DFT results

Crystal  Symmetry  System  Functional  Remark  Result  experiment
MgCl2  P42/mnm  at a (001) biaxial strain of -1%  PW91  -  theoretical widest gap near the Fermi level 4.508 eV; theoretical gap between filled and empty levels 4.508 eV  unstrained MgCl2 (R-3m): band gap = 9.2 eV
Al3Ni2Pt  Cmmm  -  DFT (PBE)  -  density of states within about 0.2 eV of the Fermi level 0.391 states/eV per atom  -
GaIn3Te2Se2  Cm  2D form, layer count 2  PBE+D3(BJ)  -  hole mass (harmonic mean over directions) 1.698 m_e  -
TiSi(100)  Cmmm  t_film = 9.1 Å  DFT (PBE)  -  surface energy 1.6 J/m2  -
omega-Ti(11-20)  -  t_film = 6.8 Å  DFT (PBEsol)  -  mean distance to the nearest neighbour 2.628 Å; distance between the film's outermost nuclei 4.391 Å; shortest distance between two atoms 2.543 Å  -
Hf4CN2  I4/mmm  -  PET-OMat-S (machine-learned potential)  -  shear modulus (Hill average) 121.6 GPa; Young's modulus (Hill average) 305.6 GPa; elastic constant C11 411.1 GPa; elastic constant C12 117.5 GPa; elastic constant C13 114.0 GPa; elastic constant C33 370.4 GPa  -
wurtzite SiGe  P63mc  (11-20) surface, 5.9 Å film, hydrogen-capped  MS2  -  ionization energy 5.3 eV  -
wurtzite InSb(10-10)  -  t_film = 8.0 Å  DFT (r2SCAN)  -  surface energy 0.4 J/m2  -
Hf3ZrNbC3N2  Imm2  -  DFT (PBEsol)  -  density of states within about 0.4 eV of the Fermi level 0.267 states/eV per atom; energy of mixing from Hf4NbC3N2 and Zr4NbC3N2 in the Imm2 structure 3.021 meV/atom  -
Ga2InP2As  Imm2  -  DFT (PBE)  -  formation energy -0.3 eV/atom  -
TaP  I41md  (110) surface, 7.1 Å film  DFT (r2SCAN)  -  mean distance to the nearest neighbour 2.454 Å; distance between the film's outermost nuclei 6.161 Å; shortest distance between two atoms 2.362 Å  -
ZnPbS2  R-3m  Bi incorporated on the Pb sublattice, 1 in every 8, with -4.5% equibiaxial strain parallel to (0001) in the ordered crystal's frame  rev-vdW-DF2  -  substitution energy 1.0 eV  -
WZ AlAs  -  neutral missing Al atom, supercell size: 48 atoms, chemical potential limit: As-rich  DFT (LDA)  -  formation energy 3.3 eV  -
HfO2  -  (001) film, about 8 Å thick, with W for the outermost Hf  DFT (PBEsol)  -  electron affinity 3.6 eV  -
anti-Ruddlesden–Popper Bi2Ca4O  -  -  DFT (PBE)  -  mean electron effective mass 0.22 m_e  -
malayaite (SnCaSiO5)  -  Ga incorporated on the Si sublattice, 1 out of 4  MACE-MPA-0 (machine-learned potential)  -  substitution energy 4.3 eV  -
CrWNb2N2(110)  P4mm  t_film = 8.7 Å  DFT (PBE)  doubtful  mean distance to the nearest neighbour 2.077 Å; distance between the film's outermost nuclei 6.923 Å; shortest distance between two atoms 1.935 Å  -
Ta3NbC4  Cmmm  neutral Ta vacancy (site 1 of 2), 32-atom cell, from the pure elements  DFT (PBEsol)  doubtful: it includes the strain energy of another functional's geometry  formation energy 4.9 eV  -
Sb2S3  C2/m  -  MACE-MPA-0+D3(BJ) (machine-learned potential)  -  volume 24 Å³/atom  Sb2S3 (Pnma): volume = 24.25 Å³/atom (173 K, diffraction)
Sn2GeSe6  P-31m  2D form, layer count 2  SevenNet-0+D3(BJ) (machine-learned potential)  -  cleavage energy 0.3 J/m2  -
BN  P-6m2  sheet, 2 layers  PBE0  doubtful  electron affinity 0.6 eV  BN (cubic, F-43m): electron affinity = -0.3 eV
GaLiSe2  -  slab cut parallel to the (11-20) plane, slab thickness of about 8 Å, indexed in the ordered cell, Se atoms nearest the surface replaced with Te  DFT (PBE)  -  electron affinity 4.4 eV  -
Ca2Cl3Br(11-20)  P-6m2  t_film = 9.4 Å  PBE0@PBE  -  ionization energy 7.4 eV  -
wurtzite AlP  P63mc  -  DFT (PBEsol)  -  volume 20 Å³/atom  -
MgBe2Pb2S5(100)  C2/m  t_film = 6.4 Å  DFT (PBE)  -  electron affinity 4.6 eV  -
Sb4Se3Te3  Pm  2D form, layer count 2  SevenNet-0+D3(BJ) (machine-learned potential)  -  cleavage energy 0.5 J/m2  -
CdI2-type MgBr2  P-3m1  sheet, 1 layer  PBE+D3(BJ)  -  electron affinity 2.5 eV  -
α-Bi2SeO5  -  neutral missing O atom (site 5 of 6), 32-atom supercell, elemental reference states  DFT (r2SCAN)  doubtful: it includes the strain energy of another functional's geometry  formation energy 2.5 eV  -
CaCN2  C2/m  neutral missing C atom, -0.5% biaxial strain in the (0001) plane, 32-atom supercell  HSE06@PBE  doubtful  theoretical widest gap near the Fermi level 2.421 eV; net spin moment of the cell 2 μB  -
FeScGe  P31m  Mo incorporated on the Fe sublattice, 1 out of 9  DFT (PBE)  -  density of states within about 0.4 eV of the Fermi level 0.918 states/eV per atom; spin polarisation near the Fermi level -37.13 %; net spin moment of the cell 15.65 μB; largest spin moment on one atom 2.108 μB  -
Sn2SSe3  Pc  2D form, layer count 2  rev-vdW-DF2  doubtful  electron affinity 5.5 eV  -
Cu2TeS2Se2  Fmm2  2D form, layer count 2  PBE+D3(BJ)  doubtful  electron affinity 5.3 eV  -